AM05 gives tetragonal Co₄CuAl₃ (space group P4mm, no. 99) a density of states within about 0.2 eV of the Fermi energy of 0.845 states/eV per atom, a spin polarization ratio near the Fermi energy of -52.95 % and a maximum spin magnetic moment on a single atom of 1.797 Bohr magnetons.

r2SCAN meta-GGA predicts that hexagonal KZnAs (space group P6₃/mmc, no. 194) has a theoretical E_gap of 0.8 eV.

r2SCAN meta-GGA gives monoclinic V₂MnSn₅Si (space group C2, no. 5) ((001) plane strained biaxially by +3.6%) a longest center-to-vertex distance in the Mn coordination polyhedron of 3.276 Å and an out-of-plane strain normal to (001) of -3.281 %.

HSE06 hybrid DFT gives SnO2 (space group Fd-3m) (-2.4% uniaxial strain along [110]) a V/N of 15 Å³ per atom. Experiment gives unstrained SnO2 (P42/mnm) a volume of 11.92 Å³/atom (diffraction).

r2SCAN meta-GGA predicts that tetragonal LaAgIn₅ (space group P4/mmm, no. 123) ((001) plane strained biaxially by -1.5%) has a strain energy of 2.158 meV atom⁻¹ and a direction-averaged in-plane stress σ_ip (positive for tension) of -1.024 GPa.

DFT (PBEsol) gives hexagonal VRu₇ (space group P-6m2, no. 187) a formation enthalpy of -0.1 eV atom⁻¹.

TASK gives monoclinic Cd₂LuSbO₆ (space group C2/m, no. 12) (in the Ca₂LuSbO₆ lattice) (remark: doubtful) a direction-averaged hole mass m_h (harmonic mean) of 2.131 m_e.

DFT (PBEsol) predicts that tetragonal PrMnSi (space group P4/nmm, no. 129) has a crystal density of 6.887 g/cc, an average nearest-neighbor distance ⟨d_NN⟩ of 2.570 Å, an a of 3.926 Å, a c of 7.004 Å and a mean bond length between the Mn site and its 4 nearest neighbours of 2.375 Å. Experimentally, it has a = 4.124 Å.

rev-vdW-DF2 predicts that rhombohedral O (space group R-3m, no. 166) (at p = 1.5 GPa) has a V/N of 15 Å³ per atom.

HSE06 hybrid DFT gives rhombohedral Ba₆MoWO₁₂ (space group R-3, no. 148) ((10-10) plane strained biaxially by -2%) a theoretical E_gap of 4.0 eV.

WC predicts that tetragonal Ba₂PdCu₃Ga₄ (space group P-4m2, no. 115) has a density of states within about 0.2 eV of the Fermi energy of 0.517 states/eV per atom.

HSE06 hybrid DFT predicts that Mg2Si (space group Pnma) (-1.6% uniaxial strain along [001]) has a theoretical E_gap of 0.0 eV. In the lab, unstrained Mg2Si (antifluorite, Fm-3m) shows a band gap of 0.77 eV (0 K).

HSE06 hybrid DFT predicts that monoclinic AgFeBr₂I₂ (space group C2, no. 5) (remark: doubtful) has a m_e* of 5.04 m_e.

MS-PBEl gives HfIrSi5 (space group P4/mmm) (on the lattice of HfIrGa5) a density of states within about 0.2 eV of the Fermi energy of 0.637 states/eV per atom.

PET-OMat-S (machine-learned potential) predicts that tetragonal Na₂ZnSnTe₄ (space group I-4, no. 82) has a polycrystalline shear modulus in the Voigt-Reuss-Hill approximation of 7.01 GPa, a Young's modulus (Voigt–Reuss–Hill average) of 18.84 GPa, an elastic stiffness coefficient c11 of 35.34 GPa, an elastic stiffness coefficient c12 of 17.06 GPa, an elastic stiffness coefficient c13 of 17.95 GPa and an elastic stiffness coefficient c33 of 18.61 GPa.

DFT (PBEsol) gives cubic RhAl₂ (space group Fm-3m, no. 225) a density of states within about 0.2 eV of the Fermi energy of 0.473 states/eV per atom, an average v_F of 8.051 10⁵ m/s, a polycrystalline shear modulus in the Voigt-Reuss-Hill approximation of 38.45 GPa, a Young's modulus (Voigt–Reuss–Hill average) of 105.3 GPa, an elastic stiffness coefficient c11 of 182.1 GPa and an elastic stiffness coefficient c12 of 109.7 GPa.

DFT (PBEsol) predicts that tetragonal MnFeAl (space group I4mm, no. 107) has an a of 2.654 Å, a c of 9.490 Å, a crystal density of 6.844 g/cc and an average nearest-neighbor distance ⟨d_NN⟩ of 2.391 Å.

HSE06 hybrid DFT gives Sr2CuFeO3S (space group P4/nmm) a magnetic moment of 0.6 μB/atom.

rMS-RPBEl gives Ni2Pt2Al5Si3 (space group Fmm2) a density of states within about 0.4 eV of the Fermi energy of 0.315 states/eV per atom.

DFT (PBEsol) predicts that Ir2CoPt (space group P4mm) (spins parallel) has a magnetic moment of 0.4 μB/atom.

DFT (PBEsol) predicts that tetragonal Mo₃Cr₂ (space group P4/mmm, no. 123) has a V/N of 14 Å³ per atom.

Stillinger-Weber (force field) gives trigonal Cd₆S₄SeTe (space group P3m1, no. 156) a lowest zone-center optical phonon frequency (negative if imaginary) of 36.28 cm-1.

SOGGA11-X gives tetragonal Rb₂SnH₅F (space group I4mm, no. 107) a theoretical smallest direct gap of 4.747 eV and a median optical transition energy E_med of 10.44 eV.

AM05 predicts that orthorhombic Hg₇Cu (space group Cmmm, no. 65) has a theoretical E_gap of 0.0 eV.